Calculated properties

PBEsol run on Ta4VCrC4 (R-3m), neutral H interstitial, 40-atom cell, from the pure elements finished: formation energy = -0.13 eV
HSE06 run on 4H hexagonal Ag, substitutional Zn dopant (ZnAg) (site 2 of 2), 1 in 36 (remark: doubtful) finished: substitution energy = -0.29 eV
rVV10 run on PtSSe (Cm) finished: volume = 20.8 Å³/atom
LAK run on rhombohedral La2Ru3Ni (R-3m, No. 166) (remark: doubtful: it includes the strain energy of another functional's geometry) finished: formation energy = -0.19 eV/atom
r2SCAN+rVV10 run on tetragonal Ba3Ti2O6 (I4/mmm, No. 139) finished: density of states within about 0.4 eV of the Fermi level = 0.379 states/eV per atom
r2SCAN+rVV10 run on (010)-oriented orthorhombic Sr5Ca surface (Pmmn, No. 59), 18.7 Å film finished: calculated band gap = 0.00 eV
PBEsol run on tetragonal MgMo4Ir5 (P4/mmm, No. 123) finished: lowest optical phonon at the zone centre (negative if imaginary) = 54.09 cm⁻¹
HSE06 run on (11-20)-oriented trigonal Ta3Cu2Al3 surface (P3m1, No. 156), 8.7 Å film finished: work function = 4.29 eV
r²SCAN run on In3N2P (Cc), Ge substituting for P, 1 in 6 finished: lattice constant a = 11.27 Å, lattice constant b = 6.537 Å, lattice constant c = 6.999 Å, mean distance from the doped site to its 4 nearest neighbours = 2.577 Å, change in volume per atom = 0.643 %
r2SCAN+D3(BJ)-ATM run on monoclinic ZnMoO4 (P2/c, No. 13), Hg-on-Zn substitution (HgZn), 1 in 4 finished: calculated widest gap near the Fermi level = 2.219 eV, calculated gap between filled and empty levels = 2.219 eV [experiment: undoped ZnMoO4 (P2/c): band gap 3.17 eV (powder, diffuse reflectance)]
OFR2 run on trigonal SrInAlGe2 (P3m1, No. 156) (remark: doubtful: it includes the strain energy of another functional's geometry) finished: formation energy = -0.39 eV/atom
PBEsol run on (100)-oriented tetragonal PbB2Se4 surface (I422, No. 97), 14.8 Å film finished: calculated smallest direct gap = 1.772 eV
r²SCAN run on orthorhombic LiScTi2O6 (Pmc21, No. 26), Mg-on-Li substitution (MgLi), 1 in 4 finished: substitution energy = 0.30 eV
PBEsol run on tetragonal ordered FePd6Zn0.5Hg0.5 (I4/mmm, No. 139) finished: formation energy = -0.15 eV/atom
r²SCAN run on tetragonal Sr4MnSnO8 (P4/mmm, No. 123), P-on-O substitution (PO) (next to 1 Sn), 1 in 16 (remark: not the ground state) finished: net spin moment of the cell = 5 μB, largest spin moment on one atom = 2.710 μB
r2SCAN+D4 run on (100)-oriented tetragonal Ba4SbBiO surface (I4mm, No. 107), 5.2 Å film finished: surface energy = 0.49 J/m2